compound	symmetry	system	functional	remark	result	lab value
InAl2	P-3m1	-1% biaxial strain in the (0001) plane	r²SCAN	-	frequency of the lowest Γ-point optical mode (negative values denote imaginary frequencies) 45.16 cm-1	-
NbW₂Ge₂Si₄	No. 42	-0.75% uniaxial strain along [010]	MS-PBEl	-	average DOS within approximately ±0.2 eV of the Fermi level 0.280 states/eV per atom	-
fcc cobalt	-	spins tetrahedral	DFT-LDA	-	average DOS within approximately ±0.4 eV of the Fermi level 2.323 states/eV per atom; largest single-site spin moment (m_max) 0.003 μ_B; relative energy vs. the run started with all spins parallel 153.1 meV per Co atom	Co (cubic close-packed (fcc), nanocrystalline, Fm-3m): ordered moment 1.8 μB (film, 21.6 nm, for Co, 300 K, SQUID magnetometry)
BeCu₂SiTeSe₃	No. 6	-	TASK	-	average DOS within approximately ±0.4 eV of the Fermi level 0.211 states/eV per atom	-
lead metavanadate (PbV₂O₆)	No. 51	-	GGA-PBEsol	-	enthalpy of formation -2.1 eV atom⁻¹	PbV2O6 (Pnma): formation enthalpy -1842 kJ/mol (room-temperature solution calorimetry)
CuCr2IO6	R3	-	r²SCAN	doubtful	reciprocal of the direction-averaged inverse hole effective mass 5.194 m0; largest single-site spin moment (m_max) 2.545 μ_B	-
Ga6AlAsSb6	Imm2	-	HISS	-	calculated minimum direct energy gap 1.367 eV; reciprocal of the direction-averaged inverse hole effective mass 0.207 m0	-
Fe₂AuNi₄	No. 44	-	r²SCAN	-	average DOS within approximately ±0.2 eV of the Fermi level 0.823 states/eV per atom; degree of spin polarisation around E_F -63.34 %; largest single-site spin moment (m_max) 3.059 μ_B	-